Simulation summary

Calculations on half-Heusler BiNiEr in F-43m with DFT (LDA) yield a net spin moment of 0.91 μB per atom.

With HLE17, we obtain for MgPbMn2Te4 in R3m, rhombohedral (remark: not the ground state) a net spin moment of 1.25 μB per atom.

Calculations on triclinic AgV<sub>2</sub>O<sub>6</sub> in P-1 (at 2 GPa) with DFT-PBEsol yield a net spin moment of 0.00 μB per atom.

With DFT-r2SCAN, we obtain for rhombohedral VZrRuN<sub>2</sub> in R3m (on the lattice of RuZrNbN2) a net spin moment of 0.45 μB per atom.

With vdW-DF2, we obtain for rhombohedral V<sub>2</sub>ZnO<sub>4</sub> in R3m (spins alternating (11-20) planes) (remark: doubtful: the cells may be in different spin or electronic states, so their differences needn't come from the stated change) a net spin moment of 0.02 μB per atom.

Calculations on tetragonal PtEuGe<sub>3</sub> in I4mm (on the lattice of EuCoGe3) with DFT-PBEsol yield a net spin moment of 1.35 μB per atom. Experimentally, unstrained PtEuGe3 (BaNiSn3-type tetragonal, I4mm) has a saturation moment per atom of 1.3 μB (single crystal, in a saturating field, 1.85 K, magnetisation).

Calculations on Fe3CuSi4 in R3 with DFT-PBEsol yield a net spin moment of 0.12 μB per atom.

Calculations on cubic PuBaO<sub>3</sub> with PBEsol+U yield a net spin moment of 0.80 μB per atom.

Calculations on PbSb2O6-type MnSb<sub>2</sub>O<sub>6</sub> with DFT-HSE06 yield a net spin moment of 0.56 μB per atom. Experiment gives MnSb2O6 (P-31m) a saturation moment per atom of 0.5444 μB (powder, in a saturating field, 2.4 K, pulsed-field magnetisation up to 25 T).

Calculations on orthorhombic AgCuPt<sub>2</sub>Mn<sub>4</sub> in C222 with DFT-HSE06 (remark: doubtful: the result may have an error that comes from the set-up or the analysis) yield a net spin moment of 0.02 μB per atom.

With DFT-r2SCAN, we obtain for Mn4NiAl5 in P4/mmm (-1% biaxial strain in the (100) plane) a net spin moment of 1.05 μB per atom. Experimentally, unstrained Ni0.2Mn0.8Al (alloy, Pm-3m) has a saturation moment per atom of 0.62 μB (4 K, vibrating sample magnetometry).

With DFT (LDA), we obtain for tetragonal Ni<sub>3</sub>Co<sub>3</sub>FeMn in P4mm (+2.4% biaxial strain in the (001) plane) a net spin moment of 1.24 μB per atom.

With TPSS, we obtain for cubic GaV<sub>3</sub>C in Pm-3m a net spin moment of 0.33 μB per atom.

With MS-PBEl, we obtain for rhombohedral Ni<sub>3</sub>PtPd<sub>2</sub> in R-3m (on the lattice of Co2PtNi3) a net spin moment of 0.54 μB per atom.

With DFT-HSE06, we obtain for tetragonal Fe<sub>2</sub>RuPb<sub>3</sub>O<sub>9</sub> in P4/mmm a net spin moment of 0.79 μB per atom.

With HISS, we obtain for cubic SnCoPd<sub>2</sub> in F-43m a net spin moment of 0.47 μB per atom.

Calculations on cubic NiMn<sub>4</sub>InSe<sub>8</sub> in F-43m with DFT-PBEsol yield a net spin moment of 0.98 μB per atom.

With DFT-HSE06, we obtain for monoclinic TaMn<sub>2</sub>S<sub>4</sub> in C2/m a net spin moment of 1.27 μB per atom.

With HSE12, we obtain for tetragonal InFe<sub>6</sub>Sb in P4/mmm (+3.6% biaxial strain in the (001) plane, other dimensions held) a net spin moment of 2.31 μB per atom.

Calculations on CaCu5-type LaNi5 in P6/mmm (+3.38% shear strain between [0001] and [11-20]) with DFT-PBEsol yield a net spin moment of 0.21 μB per atom.

Calculations on PrVOSe2 in C2/m (-1.5% biaxial strain in the (001) plane) with DFT-HSE06 yield a net spin moment of 0.80 μB per atom.

With DFT-r2SCAN, we obtain for cubic RuAgRb<sub>2</sub>F<sub>6</sub> in Fm-3m a net spin moment of 0.10 μB per atom.

With DFT-PBEsol, we obtain for hexagonal ZnNi<sub>6</sub>Mn in P-6m2 (-3.6% uniaxial strain along [1-100], other dimensions held) a net spin moment of 0.67 μB per atom.

With DFT-r2SCAN, we obtain for tetragonal Sn<sub>2</sub>Pd<sub>2</sub>U in I4/mmm a net spin moment of 0.00 μB per atom.

Calculations on Heusler SnMnCu<sub>2</sub> (spins parallel) with DFT-r2SCAN yield a net spin moment of 1.03 μB per atom. In the lab, SnMnCu2 (Fm-3m) shows a saturation moment per atom of 1.02 μB (printed as average moment per Mn atom).

Calculations on orthorhombic SnCuFe in Cmcm with GAM yield a net spin moment of 0.00 μB per atom.

Calculations on ScCoF6 in R-3 with DFT-HSE06 yield a net spin moment of 0.50 μB per atom.

Calculations on tetragonal Cu<sub>5</sub>NiPt<sub>4</sub> in P4/mmm (+2% biaxial strain in the (001) plane, other dimensions held) with DFT-PBEsol yield a net spin moment of 0.05 μB per atom.

With HISS, we obtain for triclinic Cr<sub>3</sub>Se<sub>4</sub> in P-1 a net spin moment of 0.00 μB per atom.

Calculations on tetragonal Fe<sub>3</sub>Cr in P4/mmm with BLYP (remark: doubtful) yield a net spin moment of 1.49 μB per atom.

With r2SCAN+D4, we obtain for a sheet of CuCl<sub>2</sub> (+2.4% uniaxial strain in its plane, at right angles to a shortest lattice vector) a net spin moment of 0.33 μB per atom.

With AM05, we obtain for tetragonal NpS<sub>2</sub> in P4/nmm a net spin moment of 1.17 μB per atom.